Simulation summary

DFT (PBEsol) predicts that intermetallic Sr₂Pd₂In (No. 15) (ε_biax = +3% in the (100) plane) has a volume of 25.7 Å³/atom. Experimentally, unstrained Sr2Pd2In (C2/c) has a volume of 25.54 Å³/atom (diffraction).
optB88-vdW predicts that aluminum nitride has a volume of 10.7 Å³/atom. Experimentally, it has a volume of 10.43 Å³/atom (diffraction).
DFT (PBEsol) predicts that GaBNP (No. 156) (pressure: 5 GPa) has a volume of 11.6 Å³/atom.
AM05 predicts that intermetallic TaMo₂ (No. 69) has a volume of 16.0 Å³/atom.
DFT (PBE) gives orthorhombic nickel monosilicide (No. 62) (+0.5% strain applied along the [010] axis) a volume of 12.2 Å³/atom. In the lab, unstrained NiSi (Pnma) shows a volume of 12.09 Å³/atom (diffraction).
PET-MAD-S 1.6+D3(BJ) (machine-learned potential) predicts that elpasolite Cs2LiLaCl6 (Fm-3m) (at 1.5 GPa) has a volume of 28.3 Å³/atom.
PET-MAD-S 1.6+D3(BJ) (machine-learned potential) predicts that Na2GeO3 (Cmc21) has a volume of 13.5 Å³/atom. Measurements on it find a volume of 13.83 Å³/atom (diffraction).
DFT (PBEsol) predicts that magnesium chromite (No. 227) (remark: not the ground state) has a volume of 10.3 Å³/atom. Experimentally, it has a volume of 10.33 Å³/atom (diffraction).
PET-OMAD-S (machine-learned potential) predicts that intermetallic YTiZr₂ (No. 156) (ε_biax = -1.5% in the (0001) plane) has a volume of 22.2 Å³/atom.
MACE-MPA-0 (machine-learned potential) gives willemite-II silicon nitride (No. 220) (ε_biax = -1.5% in the (001) plane) a volume of 9.6 Å³/atom. Measurements on unstrained Si3N4 (P63/m) find a volume of 10.39 Å³/atom (150 K, diffraction).
DFT (r2SCAN) gives lithium carbonate (No. 12) a volume of 8.9 Å³/atom. When Li2CO3 (C2/c) is measured, the volume is 9.88 Å³/atom (diffraction).
DFT (PBE) gives Na2Al2SiPb (P4mm) a volume of 23.9 Å³/atom.
DFT (PBEsol) predicts that Ge₃HfO₈ (No. 71) has a volume of 10.2 Å³/atom.
MACE-MPA-0 (machine-learned potential) gives GeSi13 (Cm) (-4.5% biaxial strain in the (001) plane) a volume of 19.5 Å³/atom.
PET-OMat-S (machine-learned potential) gives the niobium tungsten molybdenum silicide NbWMoSi₆ (No. 107) a volume of 14.0 Å³/atom.
GFN1-xTB (tight binding) gives silicon carbide (No. 44) (ε_biax = -1.5% in the (001) plane) a volume of 11.5 Å³/atom. Measurements on unstrained SiC (R3m) find a volume of 10.35 Å³/atom (diffraction).